Computed values

crystal & symmetry & method & result & experiment \\
\hline
strontium scandium arsenide Sr$_{3}$ScAs$_{3}$ & Cmce & r2SCAN+rVV10 shifted to the HSE06 gap & index of refraction for a-polarized light (589 nm) 3.40; index of refraction for b-polarized light (589 nm) 3.19; refractive index for 589 nm light polarised parallel to the c-axis 3.13 & - \\
RbTl$_{2}$GeS$_{3}$ & C2/m & r2SCAN+rVV10 shifted to the HSE06 gap & index of refraction for b-polarized light (589 nm) 2.64; refractive index (589 nm, 5° from c) 2.67; index of refraction at 589 nm approximately perpendicular to the bc-plane 2.73 & - \\
ordered BBr$_{2}$Cl & Pm & r2SCAN+rVV10 shifted to the HSE06 gap & index of refraction for b-polarized light (589 nm) 1.61; refractive index (589 nm, 28° from c) 1.84; refractive index at 589 nm in a direction 58° from the a axis 1.87 & - \\
LaScO3 & P63/mmc & r2SCAN shifted to the HSE06 gap & index of refraction at 589 nm for light polarized perpendicular to the c-axis 1.99; refractive index for 589 nm light polarised parallel to the c-axis 2.01 & LaScO3 (Pnma): refractive index 2.15 (film, ellipsometry at 400 nm) \\